Computed values

When half-Heusler RuNbSb is calculated with DFT (r2SCAN), the compression modulus is 182 GPa.
We ran r2SCAN+U+rVV10 on LiCr5Si8O24 [P-1] and found that its compression modulus is 56 GPa.
When hexagonal BaO [P6₃mc] is calculated with DFT (r2SCAN), the compression modulus is 53 GPa. When BaO (6-coordinated, Fm-3m) is measured, the bulk modulus is 66.2 GPa.
We ran DFT (r2SCAN) on rhombohedral Be₁₁CN₆ [R3] and found that its compression modulus is 216 GPa.
We ran r2SCAN+U on Fe2AlMoO6 [R3] and found that its compression modulus is 221 GPa.
When tetragonal Mn₄KAs₃ [P4/mmm] is calculated with DFT (r2SCAN), the compression modulus is 34 GPa.
We ran DFT (r2SCAN) on monoclinic Cu₂IrMn₃ [C2/m] and found that its compression modulus is 143 GPa.
When monoclinic WAg₂Rb₈S₈ [C2] is calculated with DFT (r2SCAN), the compression modulus is 14 GPa.
We ran DFT (r2SCAN) on Co3Se4 [Cmmm] and found that its compression modulus is 69 GPa.
We ran r2SCAN+U on trigonal Mo₂Fe₃CsO₁₁ [P321] and found that its compression modulus is 32 GPa.
When α-NbO₂ [I4₁/a] is calculated with DFT (r2SCAN), the compression modulus is 237 GPa. As measured, it has a bulk modulus of 236 GPa (distorted rutile (alpha), single crystal, ultrasonic measurements).
We ran r2SCAN+rVV10 on triclinic PbCdAs₈ [P1̄] and found that its compression modulus is 46 GPa.